Task: estimate the r2SCAN result for tetragonal Sr2ZrPt3Sb4 (P-4m2, No. 115) (+2.4% (001) biaxial strain, out-of-plane dimension fixed).
Answer: average nearest-neighbour interatomic distance 2.927 Å, shortest center-to-vertex distance in the Pt coordination polyhedron 2.721 Å and maximum first-shell Pt–neighbour separation r_max 2.868 Å

Task: estimate the PET-OMat-S (machine-learned potential) result for tetragonal FeNiCu2 (P4mm, No. 99).
Answer: G_VRH 62.15 GPa, Young's modulus (Voigt–Reuss–Hill average) 163.9 GPa, elastic modulus C11 261.2 GPa, elastic modulus C12 63.54 GPa, elastic modulus C13 127.0 GPa and elastic modulus C33 199.1 GPa

Q: What does r2SCAN+D3(BJ) give for monoclinic Br (C2/m, No. 12) (pressurized to 4 GPa)?
A: The lattice parameter along the a axis is 6.479 Å, the b-axis length is 3.650 Å, the c-axis lattice parameter is 4.965 Å, the mass density is 4.919 g cm⁻³, the average nearest-neighbour interatomic distance is 2.339 Å and the shortest center-to-vertex distance in the Br coordination polyhedron is 2.339 Å.
In experiments on Br2 (solid, Cmce) at ambient pressure, the density is 4.05 g/cm³ (solid).

Task: estimate the PBEsol result for trigonal NaTiS2 (P-3m1, No. 164) (pressurized to 10 GPa).
Answer: atomic volume 15.7 A^3/atom
In experiments on NaTiS2 (R-3m) at ambient pressure, the volume is 17.87 Å³/atom (diffraction).

Task: estimate the MACE-MPA-0 (machine-learned potential) result for Lu2ScAlO6 (C2/m).
Answer: atomic volume 11.3 A^3/atom

Task: estimate the BEEF-vdW result for tetragonal V2Mn4GeSi (P4/mmm, No. 123).
Answer: atomic volume 11.7 A^3/atom

Task: estimate the vdW-DF2 result for tetragonal TaWNb2Si4P4 (I4mm, No. 107).
Answer: atomic volume 16.2 A^3/atom

Q: What does PBEsol give for HfFe2O (Cmmm) (spins 120° spiral)?
A: The highest spin moment of any atom is 2.510 Bohr magnetons, the relative energy ΔE (FM start = 0) is 13.13 meV per Fe atom and the DOS within ~0.4 eV of EF is 0.700 states/eV per atom.

Q: What does PBEsol give for cubic Sc2Hg3Sb4 (P-43m, No. 215)?
A: The mh* (harmonic average over directions) is 0.113 m₀.

Task: estimate the mBEEF result for tetragonal Hf2Cu2PbSiAs2 (P-4m2, No. 115).
Answer: DOS within ~0.2 eV of EF 0.117 states/eV per atom

Q: What does SOGGA11 give for monoclinic AsS3F (Pc, No. 7) (lattice fixed to that of PS3F)?
A: The mh* (harmonic average over directions) is 0.920 m₀.

Task: estimate the SOGGA result for trigonal Sc6AsN5 (P31m, No. 157) ((0001) plane strained biaxially by +1%).
Answer: atomic volume 15.3 A^3/atom

Task: estimate the r2SCAN result for orthorhombic Fe6Pd5Ni (Immm, No. 71).
Answer: atomic volume 13.3 A^3/atom

Q: What does r2SCAN give for orthorhombic Hg2AgSb (Amm2, No. 38) (remark: doubtful)?
A: The atomic volume is 28.7 A^3/atom.

Task: estimate the PBEsol result for V3Mn2Al (P4/mmm).
Answer: DOS within ~0.2 eV of EF 0.809 states/eV per atom, G_VRH 100.2 GPa, Young's modulus (Voigt–Reuss–Hill average) 258.7 GPa, elastic modulus C11 409.2 GPa, elastic modulus C12 90.23 GPa and elastic modulus C13 154.5 GPa

Q: What does HSE06 give for Sr5SSe4 (Immm)?
A: The atomic volume is 30.2 A^3/atom.

Task: estimate the rSCAN result for tetragonal Al5N3As2 (I4/mmm, No. 139) (remark: doubtful: it includes the strain energy of another functional's geometry).
Answer: enthalpy of formation -0.36 eV per atom

Task: estimate the HSE06 result for monoclinic Na2SiSe3 (P21/c, No. 14).
Answer: computed band gap Eg 3.01 eV

Q: What does HSE06 give for triclinic SnSc2Se2Te2 (P1, No. 1)?
A: The computed band gap Eg is 0.62 eV.

Task: estimate the PBEsol result for rhombohedral Hf3Sn2O10 (R-3m, No. 166).
Answer: mh* (harmonic average over directions) 1.030 m₀

Task: estimate the PBEsol result for tetragonal TaNi6Ga (P4/mmm, No. 123).
Answer: DOS within ~0.2 eV of EF 0.215 states/eV per atom

Q: What does optB86b-vdW give for trigonal HfZr3Sb2As2 (P3m1, No. 156) (remark: doubtful)?
A: The DOS within ~0.2 eV of EF is 0.256 states/eV per atom.

Task: estimate the PBEsol result for hexagonal InBi2 (P6/mmm, No. 191) (uniaxially strained by +0.8% along [1-100]).
Answer: atomic volume 29.9 A^3/atom

Task: estimate the HSE06 result for monoclinic GdY3Sc4O12 (Pm, No. 6) (remark: doubtful: it includes the strain energy of another functional's geometry).
Answer: enthalpy of formation -3.71 eV per atom